{"compound": "Sr2Pd3SnGe4", "space_group": "P-4m2", "method": "r2SCAN meta-GGA", "states at the Fermi level [per eV per atom]": 0.34}
{"compound": "Sr4Sb2O9", "space_group": "P21/c", "method": "r2SCAN shifted to the HSE06 gap", "onset of direct absorption at 1 per μm [eV]": 4.26, "calculated onset above band gap [eV]": 0.49, "onset of direct absorption at 10 per μm [eV]": 4.76, "direct absorption at 589 nm [per μm]": 0.00, "efficiency of an ideal solar cell 0.5 μm thick by direct absorption [%]": 0.0}
{"compound": "TiV2Ru3", "space_group": "P4/mmm", "method": "r2SCAN meta-GGA", "density [g/cm³]": 9.13}
{"compound": "FeAsO4", "space_group": "I-4", "method": "r2SCAN+U", "formation energy [eV per atom]": -1.50, "observed": "FeAsO4 (P21/c): formation enthalpy = -1.553 eV/atom (298.15 K, calorimetry)"}
{"compound": "Y3Ir2PdSn3", "space_group": "P-62m", "method": "r2SCAN meta-GGA", "unscreened plasma energy of free electrons [eV]": 3.73, "least unscreened plasma energy over polarisations [eV]": 2.59, "lowest plasmon [eV]": 14.45, "sunlight absorbed by an opaque piece [%]": 47, "daylight through a 10 nm film [%]": 28, "width of hyperbolic range [eV]": 0.00}
{"compound": "TlAgCeF6", "space_group": "P-31c", "method": "r2SCAN meta-GGA", "nearest neighbours (Ce–F) [Å]": 2.17, "nearest neighbours (Ag–F) [Å]": 2.46, "nearest neighbours (Tl–F) [Å]": 2.78}
{"compound": "Y2FeAlC", "space_group": "P4/mmm", "method": "r2SCAN meta-GGA", "resistivity times mean free path along worst axis [×10⁻¹⁶ Ω m²]": 39.1}
{"compound": "Cu5Zn4Al", "space_group": "P4/mmm", "method": "r2SCAN meta-GGA", "interband ε2 (0.5 eV)": 87, "interband ε2 (0.75 eV)": 20, "interband ε2 (1 eV)": 11, "interband ε2 (1.25 eV)": 5.5, "interband ε2 (1.5 eV)": 3.7, "interband ε2 (2 eV)": 4.8}